Simulation summary

aluminum monoselenide (AlSe) (C2/m) / PBE0@PBE / theoretical minimum direct energy gap 3.501 eV
intermetallic Ni₃Fe (Cmmm) / DFT (PBEsol) / length of lattice vector a 4.914 Å / b-axis lattice constant 7.010 Å / cell parameter along the c axis 2.461 Å
yttrium gallium selenide (YGaSe₃) (P3m1), neutral Y monovacancy (V_Y), 35-atom cell, from the pure elements / PBE+D3(BJ) / defect formation enthalpy ΔHf 7.65 eV
tetragonal tungsten trioxide (P4/ncc), (100) facet, 7.9 Å film / r2SCAN+rVV10 / IP 8.93 eV
ε-InSe (P-6m2), Bi substituting for Se (site 2 of 2), 1 in 16 / PBE+D3(BJ) (remark: doubtful) / total magnetization of the cell 0.307 μB / largest single-site spin moment (m_max) 0.019 μB
tin disulfide (SnS₂) (Fd-3m), (001) facet, 10.6 Å film / HSE06@PBE / IP 6.65 eV [observed: SnS2 (2H polytype, hexagonal layered, P-3m1): ionisation energy = 6.44 eV (single crystal, (001) face, 300 K, XPS valence band and secondary electron cut-off)]
ZrSi₃O₈ (P3), neutral O monovacancy (V_O) (site 4 of 4), 36-atom cell, from the pure elements / DFT (PBEsol) / defect formation enthalpy ΔHf 5.95 eV
antimony selenide (Sb₂Se₃) (Pnma), 2D slab, 1 layer / PBE+D4 / IP 5.16 eV [observed: Sb2Se3 (orthorhombic, Pbnm setting, Pnma): ionisation energy = 5.13 eV ((100) face, XPS valence band edge and secondary electron cut-off)]
sodium ytterbium sulfide (NaYbS₂) (R-3m), (11-20) facet, 3.9 Å film / DFT (PBE) / γ_surf 0.63 J/m²
Pd3AuSn2 (P-3m1), neutral Au vacancy, 36-atom cell / DFT (PBEsol) / density of electronic states g(E) within roughly 0.4 eV on either side of the Fermi level 0.367 states/eV per atom
VGeSn (Fdd2), (010) facet, 9.0 Å film / r2SCAN meta-GGA / density of electronic states g(E) within roughly 0.2 eV on either side of the Fermi level 0.678 states/eV per atom / spin polarization near the Fermi level 32.01 % / largest single-site spin moment (m_max) 2.307 μB
calcium monosilicide (CaSi), thin (001)-oriented layer, about 10 Å thick / DFT (PBEsol) / E_vac − EF 3.44 eV
C14 YOs2 (P63/mmc) / DFT (PBEsol) / length of lattice vector a 5.251 Å / cell parameter along the c axis 8.805 Å [observed: a = 5.307, c = 8.79 Å (hexagonal Laves C14, MgZn2-type, 300 K, powder XRD)]
SrAs₂O₆ (P-31m), Sn on the As site (Sn_As), 1 in 6 / revTPSS / theoretical widest band gap in the vicinity of the Fermi level 3.492 eV / theoretical occupied-unoccupied gap 0.000 eV
ordered Sn₀.₅Si₀.₅C (P3m1), neutral C monovacancy (V_C) (next to 1 Si), 32-atom cell, from the pure elements / RPBE (remark: doubtful: it includes the strain energy of another functional's geometry) / defect formation enthalpy ΔHf 0.51 eV
Cd6SeSTe4 (P3) / r2SCAN meta-GGA / crystal density 5.538 g cm⁻³ / avg. NN distance rNN 2.688 Å / length of lattice vector a 7.799 Å / cell parameter along the c axis 7.376 Å / mean interatomic distance between selenium and its 4 nearest neighbouring atoms 2.694 Å / mean interatomic distance between sulfur and its 4 nearest neighbouring atoms 2.585 Å
AlIn2Ga2P3As2 (Cm) / PET-OMat-S (machine-learned potential) / GH 36.22 GPa / Hill Young's modulus EH 91.10 GPa / maximum zone-centre phonon frequency ω_max of the modelled cell 402.0 1/cm / In₃Ga₂P₃As₂–Al₃Ga₂P₃As₂ mixing energy (Cm endmembers as reference) 5.179 meV atom⁻¹
ZnSnSb2 (I-42d) / DFT-LDA / length of lattice vector a 6.220 Å / cell parameter along the c axis 12.50 Å / crystal density 5.871 g cm⁻³ / avg. NN distance rNN 2.650 Å / shortest interatomic distance 2.597 Å [observed: a = 6.273, c = 12.546 Å (chalcopyrite, 298 K), density = 5.752 g/cm³ (chalcopyrite, X-ray)]
intermetallic AgCu₂Sn (Pmn2₁), (100) facet, 4.4 Å film / DFT (PBEsol) / avg. NN distance rNN 2.613 Å / slab thickness between the outermost nuclei 2.663 Å / shortest interatomic distance 2.528 Å
TiVO4 (Pc) / DFT (PBEsol) / shortest interatomic distance 1.830 Å
barium strontium zinc sulfide (BaSr₇Zn₄S₁₂) (Pm) / PET-MAD-S 1.6+D3(BJ) (machine-learned potential) / cell volume per atom 23.6 A^3/atom
cesium barium iodide (CsBaI₃) (Pnma), (001) facet, 10.1 Å film / PET-OMat-S (machine-learned potential) / γ_surf 0.12 J/m²
yttrium molybdenum selenide (YMoSe₃) (P3m1), 2D slab, 1 layer / PET-OMat-S (machine-learned potential) (remark: doubtful: it includes the strain energy of another functional's geometry) / formation enthalpy -0.76 eV per atom
ordered Ta₀.₅Nb₀.₅C (P-3m1), (10-10) facet, 16.2 Å film / r2SCAN+SOC / E_vac − EF 4.61 eV
ordered Sn₀.₅Ge₀.₅Te (Cm) / GLLB-SC / theoretical band gap Eg 0.41 eV
delafossite copper indium oxide (R-3m), (10-10) facet, 3.8 Å film / PBE+D3 / E_vac − EF 5.34 eV
SiGeN2O (P21), (100) surface, 4.8 Å film / HSE06@PBE / electron affinity χ 3.46 eV
tungsten molybdenum carbide (WMoC) (I-4m2), neutral C monovacancy (V_C) (next to 4 Mo and 2 W), 30-atom cell, from the pure elements / r2SCAN meta-GGA / defect formation enthalpy ΔHf 0.79 eV
HfSiC₂ (R3m), neutral C monovacancy (V_C) (next to 3 Hf and 1 Si), 28-atom cell, from the pure elements / DFT (PBEsol) (remark: doubtful: it includes the strain energy of another functional's geometry) / defect formation enthalpy ΔHf 1.18 eV
lithium hydrosulfide (LiHS) (Ama2) / DFT (PBEsol) / length of lattice vector a 6.106 Å / b-axis lattice constant 5.516 Å / cell parameter along the c axis 5.419 Å [observed: a = 6.157, b = 5.618, c = 5.515 Å (diffraction, on the paper's own axes)]
low quartz (silica), (0001) facet, 11.0 Å film / r2SCAN meta-GGA / IP 8.76 eV [observed: SiO2 (amorphous): ionisation energy = 9.4 eV]
In₃Sb₂As (P2₁), neutral As monovacancy (V_As), 24-atom cell / DFT (PBE) / average outward displacement of the defect's nearest neighbors -0.033 Å / maximum change in position of a host atom 0.691 Å